DFT results

GGA-PBEsol gives rock-salt MgSe (space group Fm-3m) a computed minimum direct band gap of 2.514 eV. When MgSe (zincblende, F-43m) is measured, the band gap is 4.0 eV.
AM05 predicts that TaRuNiCu (space group Pmmm, No. 47) (remark: doubtful) has an average band velocity magnitude at EF of 3.550 10⁵ m/s.
HSE gives Mg2BeS3 (space group Cc) a computed band-gap energy of 4.39 eV.
PET-OMat-S (machine-learned potential) predicts that L12 FePt3 (space group Pm-3m, No. 221) (+0.8% biaxial strain in the (001) plane) (remark: not the ground state) has a cell volume per atom of 15.0 Å3/atom. Experimentally, unstrained FePt3 (Pm-3m) has a volume of 14.42 Å³/atom (diffraction).
r²SCAN gives In4AlSb5 (space group I-4m2) a conduction-band effective mass of 0.03 m_e.
GGA-PBEsol predicts that LuTaN2O (space group Pmc21) (remark: without LO-TO splitting) has a top zone-centre optical mode of 915 cm-1.
r²SCAN gives LaSc2In3N6 (space group P3m1) (remark: without LO-TO splitting) a top zone-centre optical mode of 592 cm-1.
r²SCAN predicts that Ti2Ru (space group P-3m1, No. 164) has an electronic DOS in a window of about ±0.2 eV centered on the Fermi energy of 0.612 states/eV per atom, a spin polarisation near the Fermi level of 6.84 %, a largest on-site spin moment of 1.288 μB, a ħω_p (directional average) of 4.054 eV, a bare in-plane plasma frequency ωp,ab of 4.118 eV and an intraband plasma frequency ωp (E ∥ c) of 3.923 eV.